* Fe3Al2Si (P-3m1): DFT (LDA) calculated band gap 0.0 eV
* In5Zn (Cmmm): hybrid DFT (HSE06) calculated band gap 0.0 eV
* PbB₂GeO₆ (No. 148): B3LYP calculated band gap 5.7 eV
* ZrPtGe (No. 216), biaxial ε∥ = -4.5%, (001) plane: DD-r²SCANH calculated band gap 1.4 eV
* Gd₃GaO (No. 221), ε_[001] = -2.4%, uniaxial: hybrid DFT (HSE06) (remark: not the ground state) calculated band gap 0.0 eV
* HfSiS₄ (No. 141): hybrid DFT (HSE06) calculated band gap 2.7 eV
* KLa₂NbO₆ (No. 12), (001) biaxial strain, ε∥ = +2%, ε⊥ = 0: hybrid DFT (HSE06) calculated band gap 5.3 eV
* In₃Al₃NP₅ (No. 156), ε_[1-100] = +0.5%, uniaxial: r²SCANh calculated band gap 0.3 eV
* AlB2N2P (I-4m2), +3% uniaxial strain along [001]: DD-RSH-CAM calculated band gap 2.4 eV
* B₄AsP₃ (No. 8): mBJ calculated band gap 1.8 eV
* AlBP2 (P-4m2): GLLB-SC calculated band gap 1.3 eV
* scheelite-type PbMoO₄: hybrid DFT (HSE06) calculated band gap 3.7 eV
* Ba₂RhNbO₆ (No. 225): Hartree-Fock calculated band gap 12.8 eV
* Ca₄Bi₂O (No. 139): hybrid DFT (HSE06) calculated band gap 1.5 eV
* AuAlS₂ (No. 166): evGW@r²SCAN calculated band gap 2.7 eV
* In₅As₃Sb₂ (No. 160): DFT (r2SCAN) calculated band gap 0.0 eV [expt.: InAs0.6Sb0.4 (random alloy without CuPt ordering, F-43m): band gap = 0.12 eV (film, 13 K, photoluminescence)]
* SrScInO₄ (No. 36): r²SCANh calculated band gap 4.7 eV
* ScGaN2 (P4/nmm): LMBJ calculated band gap 1.5 eV
* Sr₄B₂O₆BrCl (No. 156): DD-r²SCANH calculated band gap 6.4 eV
* MgCuZn₂ (No. 139): hybrid DFT (HSE06) calculated band gap 0.0 eV
* TiSi₃C₄ (No. 156): hybrid DFT (HSE06) calculated band gap 1.7 eV
* Hg₂Tl₄ClF₃ (No. 21): PBE0-1/3 calculated band gap 3.2 eV
* 3C-Ag, (111) biaxial strain, ε∥ = +3%, ε⊥ = 0: HSEsol calculated band gap 0.0 eV [expt.: unstrained Ag (Fm-3m): band gap = 0 eV (a metal, no gap)]
* AgCu₂VSe₄ (No. 111): hybrid DFT (HSE06) calculated band gap 1.7 eV
* arsenopyrite (FeAsS), pressurized to 4.5 GPa: GLLB-SC calculated band gap 1.2 eV [expt.: FeAsS (P21/c) at ambient pressure: band gap = 0.78 eV]
* Ti2Al (P63/mmc), on the lattice of Ti2Sn: DFT (PBEsol) calculated band gap 0.0 eV
* LaYCd₂ (No. 225): MS-B86bl calculated band gap 0.0 eV
* LaCaPtAl (No. 160): AM05 calculated band gap 0.0 eV
* GaBP₂ (No. 26): DFT (r2SCAN) calculated band gap 0.5 eV
* InPd (P63/mmc), on the lattice of InCu: DFT (r2SCAN) calculated band gap 0.0 eV [expt.: unstrained InPd (B2, Pm-3m): band gap = 0 eV (a metal, no gap)]
* Cu2Ga2SO3 (Cm), on the lattice of Cu2In2SO3: GW (G0W0 from HSE06) calculated band gap 1.9 eV
* NO₂ (No. 2), pressurized to 8 GPa: sX-LDA calculated band gap 3.6 eV